C6H2BrClI2 (P21): calculated and measured properties

Volume. Experiment gives 19.05 Å³/atom (173 K, diffraction). Calculations give 18.68 Å³/atom with r2SCAN+rVV10.